Ta3MoVC5 [R3m] by DFT-PBEsol -> density of states within about 0.2 eV of the Fermi level 0.440 states/eV per atom
cubic Mg2Sn, shear strain of +4.5% between the [001] and [110] directions by PBE+SOC -> density of states within about 0.2 eV of the Fermi level 0.110 states/eV per atom
Ru by rSCAN -> density of states within about 0.2 eV of the Fermi level 0.796 states/eV per atom
MgSiAs2 [R-3m] by DFT-r2SCAN -> density of states within about 0.2 eV of the Fermi level 0.382 states/eV per atom, mean Fermi velocity 6.448 10⁵ m/s
FeMoPSb [Pm] by revPBE -> density of states within about 0.2 eV of the Fermi level 0.751 states/eV per atom, spin polarisation near the Fermi level -17.44 %, largest spin moment on one atom 1.128 μB
Fe3Sn [Fm-3m] by DFT-PBE -> density of states within about 0.2 eV of the Fermi level 0.897 states/eV per atom, mean Fermi velocity 3.267 10⁵ m/s, spin polarisation near the Fermi level -45.29 %, largest spin moment on one atom 2.598 μB, shear modulus (Hill average) 39.15 GPa, Young's modulus (Hill average) 107.7 GPa; vs experiment: Fe3Sn (P63/mmc): ordered moment 2.27 μB (single crystal, for Fe, 2 K, SQUID saturation magnetisation per Fe)
RuIr [R-3m] by DFT-PBEsol -> density of states within about 0.2 eV of the Fermi level 0.912 states/eV per atom, mean Fermi velocity 6.470 10⁵ m/s, Drude plasma energy (mean over directions) 9.406 eV, Drude plasma energy (in the basal plane) 9.912 eV, Drude plasma energy (along c) 8.302 eV, resistivity times mean free path, ρλ (mean over directions) 4.249 10⁻¹⁶ Ω m²
MoGeSi [I4mm] by DFT-PBE -> density of states within about 0.2 eV of the Fermi level 0.121 states/eV per atom
ZrN [P63/mmc], (0001) plane strained biaxially by +1.5% by optB88-vdW -> density of states within about 0.2 eV of the Fermi level 0.254 states/eV per atom
9R Li [R-3m], +2% strain along [0001], no Poisson relaxation by BLYP -> density of states within about 0.2 eV of the Fermi level 0.490 states/eV per atom, mean Fermi velocity 7.741 10⁵ m/s, energy relative to the unstrained cell 0.692 meV/atom, uniaxial stress, positive in tension 0.616 GPa
ZrVCSn [P3m1] by DFT-PBEsol -> density of states within about 0.2 eV of the Fermi level 1.155 states/eV per atom, mean Fermi velocity 1.945 10⁵ m/s
MgLa2Ni2 [P4/mbm], (001) plane strained biaxially by -1% by DFT-PBEsol (remark: doubtful) -> density of states within about 0.2 eV of the Fermi level 0.729 states/eV per atom, energy relative to the unstrained cell 0.692 meV/atom
Heusler MnFe2Si, +2% uniaxial strain parallel to [111] by DFT-r2SCAN -> density of states within about 0.2 eV of the Fermi level 0.912 states/eV per atom, mean Fermi velocity 1.538 10⁵ m/s, spin polarisation near the Fermi level 99.25 %, largest spin moment on one atom 2.868 μB
Au5Sn [R32] by r²SCAN+D3(BJ) -> density of states within about 0.2 eV of the Fermi level 0.264 states/eV per atom
NbWS2Se2, 2D slab, under an in-plane biaxial strain of +0.75% by r²SCAN+rVV10 -> density of states within about 0.2 eV of the Fermi level 0.451 states/eV per atom
YNbSi4 [I4/mmm] by DFT-PBEsol -> density of states within about 0.2 eV of the Fermi level 0.574 states/eV per atom